Benchmark for C10H16CdN2O4S4 (P-1)

Volume: experiment: 11.50 Å³/atom (294 K, diffraction) | calculated: r2SCAN+rVV10 10.6 Å³/atom